| Formula | Space group | Case | lab value | Method | Remark | Result |
|---|---|---|---|---|---|---|
| (11-20) Zr2N2S surface | P-3m1 | slab thickness = 3.6 Å | Zr2N2S (P63/mmc): optical gap = 2.9 eV (film, nanostructure, 99 nm, ellipsometry) | HSE03 | - | computed band-gap energy 1.52 eV |
| Co4PtNi2 | R3m | - | - | EAM (force field) | - | elastic stiffness constant C44 56.68 GPa; νH 0.344; polycrystalline longitudinal sound velocity 4.815 km/s; isotropic aggregate VS 2.346 km/s; elastic-constant Debye temperature TD 346.1 K |
| SrBi2O4 | C2/m | Y at the Sr position (Y_Sr), 1 out of 4 | - | PET-OMat-S (machine-learned potential) | doubtful: it includes the strain energy of another functional's geometry | substitution energy -1.95 eV |
| La2AuGe | - | thin (110)-oriented layer, slab thickness of about 10 Å, surface indexed in the ordered cell | - | r2SCAN | - | N(E) within ~0.2 eV of EF 0.834 states/eV per atom |
| MgHg2Se2S | P1 | - | - | B3PW91 | - | volume per atom 27.4 Å³/atom |
| ScPd4CuGa2 | P4/mmm | neutral vacancy on the Cu sublattice (V_Cu), 32-atom host supercell | - | r2SCAN | - | average outward displacement of the defect's nearest neighbors -0.019 angstrom; largest host-atom relaxation distance 0.024 angstrom |
| ZrRhPdAu | Pmmm | neutral Au antisite on the Pd site (Au_Pd), 32-atom host supercell | - | r2SCAN+SOC | doubtful: the average over energy may be far from the value at the Fermi level itself, and can even change the other way | N(E) within ~0.4 eV of EF 0.538 states/eV per atom |
| (110) Zr3In2Al surface | P4/mmm | slab thickness = 4.4 Å | - | BEEF-vdW | - | N(E) within ~0.2 eV of EF 1.963 states/eV per atom |
| ZnSiO3 | R3m | (11-20) surface, 11.0 Å film | - | optPBE-vdW | - | electron affinity (EA) 4.32 eV |
| SrPtZn | Pnma | - | - | HSE06 | - | N(E) within ~0.4 eV of EF 0.276 states/eV per atom |
| (110) LaPtAs surface | I41md | slab thickness = 8.9 Å | - | r2SCAN+SOC | - | electron affinity (EA) 3.59 eV |
| SrMgLaIn | P4mm | (110) surface, 5.6 Å film | - | PBEsol | - | N(E) within ~0.2 eV of EF 1.360 states/eV per atom |
| (110) Pd7SnP2 surface | Fmmm | slab thickness = 4.0 Å | - | HISS | doubtful: it includes the strain energy of another functional's geometry | surface energy per unit area 1.11 J m⁻² |
| (010) Pd5Se surface | C2/m | slab thickness = 10.8 Å | - | r2SCAN | - | surface energy per unit area 1.10 J m⁻² |
| ZrTiMo2Si4 | Pmm2 | neutral vacancy on the Ti sublattice (V_Ti), 32-atom host supercell | - | r2SCAN | - | average outward displacement of the defect's nearest neighbors -0.041 angstrom; largest host-atom relaxation distance 0.335 angstrom |
| (10-10) Pb3CdS2Se2 surface | R-3m | slab thickness = 3.6 Å | - | PET-OMat-S (machine-learned potential) | - | surface energy per unit area 0.31 J m⁻² |